{"formula": "ordered W₀.₅Mo₀.₅S₂", "sg": "No. 59", "xc": "GLLB-SC", "calculated band gap [eV]": 1.25, "experiment": "W0.5Mo0.5S2 (alloy, P63/mmc): band gap 1.4 eV (photoluminescence at ambient conditions)"}